According to r2SCAN, FeSbTe$_4$ (No. 10) has a N(E) within ~0.2 eV of E$_F$ of 0.483 states/eV per atom.
At the PBEsol level, a sheet of SnCl5 shows a work function φ of 6.89 eV.
In experiments on unstrained BaTiO3 (Pm-3m), the volume is 12.86 Å³/atom (diffraction). According to PET-OMAD-S (machine-learned potential), cubic barium titanium oxide (No. 221) (+3% isotropic strain within the (001) plane) has a volume per atom of 13.1 Å3/atom.
According to PBEsol, columbium (No. 225) has a N(E) within ~0.2 eV of E$_F$ of 1.494 states/eV per atom, a ⟨v$_F$⟩ of 5.141 10⁵ m/s and a total energy with respect to the P6/mmm structure of 137.7 meV/atom.
According to SevenNet-l3i5 (machine-learned potential), FeCoB2 (P21/m) has a Voigt–Reuss–Hill shear modulus of 92.83 GPa, a VRH Young's modulus of 248.7 GPa, a Voigt-Reuss-Hill Poisson ratio ν$_{VRH}$ of 0.340, a longitudinal acoustic velocity (polycrystalline average) of 7.297 km/s, an aggregate shear-wave velocity V$_S$ of 3.595 km/s and a θ$_D$ from the mean sound velocity of 603.8 K.
According to rVV10, In$_2$Al$_4$N$_3$Sb$_3$ (No. 156) (at a pressure of 2 GPa) has a volume per atom of 19.2 Å3/atom.
At the SevenNet-l3i5 (machine-learned potential) level, Ca$_2$In$_2$O$_5$ (No. 46) (remark: without LO-TO splitting) shows a highest optical phonon frequency at Γ of 632 cm-1.
According to PBE+D3(BJ), MgCuO2 (P4mm, No. 99) has a crystallographic density D$_x$ of 4.964 g cm⁻³, an average distance from each atom to its closest neighbor of 1.995 Å, a lattice parameter along the a axis of 3.756 Å, a unit cell dimension c of 2.842 Å and a mean Cu-site bond distance (CN = 4) of 1.878 Å.
At the PBEsol+D3 level, anhydrous magnesium chloride (No. 136) (-2% isotropic strain within the (001) plane) shows a m$_e$* of 0.36 m0.
At the rev-vdW-DF2 level, Mo2NbReS8 (#156) (biaxial ε_∥ = -1.5%, (0001) plane) shows a volume per atom of 17.6 Å3/atom.
According to revPBE, VWNbO$_6$ (No. 8) (remark: doubtful: it includes the strain energy of another functional's geometry) has a ΔH$_f$ of -2.05 eV atom⁻¹.
At the SevenNet-0 (machine-learned potential) level, FeCo$_3$PdNi$_3$ (No. 115) (+2.4% [001] uniaxial strain) shows a strain energy E$_s$ of 1.877 meV/atom and a uniaxial stress (tension positive) of 2.291 GPa.
At the PBE level, Fe$_4$Co$_3$Pd (No. 65) shows a N(E) within ~0.2 eV of E$_F$ of 0.969 states/eV per atom, a spin polarization near the Fermi level of -69.50 % and a max. atomic spin moment m$_s$ of 2.840 Bohr magnetons.
According to PBEsol, 4H-SiC (P63mc) (+0.8% biaxial strain in the (11-20) plane) has a (11-20) out-of-plane strain of -0.269 %.
At the MACE-MPA-0 (machine-learned potential) level, Sr$_3$ReH$_7$ (No. 194) (+1.5% [0001] uniaxial strain) shows a strain energy E$_s$ of 0.782 meV/atom and a uniaxial stress (tension positive) of 1.060 GPa.
According to GFN1-xTB (tight binding), GeSi$_2$N$_4$ (No. 160) (at a pressure of 4 GPa) has a m$_e$* of 0.62 m0.
At the PBEsol level, mercury thiochromite (No. 227) (remark: doubtful: it includes the strain energy of another functional's geometry) shows a ΔH$_f$ of -0.59 eV atom⁻¹.
At the PBE level, Na3VP2 (Ibam) shows a ΔH$_f$ of -0.44 eV atom⁻¹.
According to MACE-MPA-0 (machine-learned potential), Ba$_3$SrSn$_4$O$_{12}$ (No. 25) (+1.2% [100] uniaxial strain) has a volume per atom of 14.5 Å3/atom.
According to GLLB-SC, HfTi$_2$SiO$_8$ (No. 6) (-1.5% [010] uniaxial strain) has a calculated direct band gap of 3.730 eV.
As measured, CsAu (Pm-3m) at ambient pressure has an optical gap of 2.6 eV (optical absorption). According to B3LYP, CsCl-type CsAu (Pm-3m) (at 6 GPa) has a calculated bandgap energy of 1.44 eV.
According to SevenNet-l3i5 (machine-learned potential), Al$_4$PAs$_3$ (No. 25) (remark: without LO-TO splitting) has a highest optical phonon frequency at Γ of 407 cm-1.
At the PET-OMat-S (machine-learned potential) level, Ga$_5$SbP$_6$ (No. 156) shows an elastic tensor component C$_{11}$ of 89.62 GPa, an elastic tensor component C$_{12}$ of 69.81 GPa, an elastic tensor component C$_{13}$ of 31.54 GPa, an elastic tensor component C$_{33}$ of 120.6 GPa and an elastic tensor component C$_{44}$ of -193.8 GPa.
According to PET-MAD-S 1.6 (machine-learned potential), Hf2Y (R-3m) has a minimum optical phonon frequency ω$_{min}$ at the Γ point (imaginary modes negative) of 72.65 cm-1.